{"formula": "GaAlN2", "sg": "P3m1", "case": "+2% biaxial strain in the (0001) plane", "xc": "PBE", "perpendicular strain ε⊥ along the (0001) normal [%]": -0.995}
{"formula": "Bi₂Ga₂As₃Br₃", "case": "nanosheet, with the lattice vectors of Bi₂In₂As₃Br₃", "xc": "rVV10", "remark": "doubtful", "ionization potential (IP) [eV]": 5.9}
{"formula": "ScZnGe", "sg": "P-62m, hexagonal", "xc": "rSCAN", "near-Fermi-level density of states (DOS, window half-width ≈ 0.2 eV) [states/eV per atom]": 0.758}
{"formula": "VRu2NbO8", "sg": "Pm", "case": "on the lattice of VTa2NbO8", "xc": "PBEsol", "spin polarisation of the electronic states near the Fermi level [%]": 11.45}
{"formula": "matlockite-type SrFBr", "case": "+5.4% shear, axes [001] and [110]", "xc": "GW (G₀W₀@PBE)", "calculated bandgap energy [eV]": 7.6}
{"formula": "BAs", "sg": "P6₃/mmc, hexagonal", "case": "+4.5% uniaxial strain parallel to [11-20]", "xc": "vdW-DF", "atomic volume [Å^3/atom]": 21, "experiment": "unstrained BAs (F-43m): volume 13.63 Å³/atom (diffraction)"}
{"formula": "Sr₂TiMnO₆", "sg": "Fm-3m, cubic", "xc": "HSE06", "remark": "not the ground state", "net magnetization [Bohr magnetons per atom]": 0.3}
{"formula": "Mg₂AgLi", "sg": "Fm-3m, cubic", "case": "under 8 GPa", "xc": "PET-OMAD-S (machine-learned potential)", "remark": "without LO-TO splitting", "highest-frequency Γ mode without LO–TO splitting [cm^-1]": 390}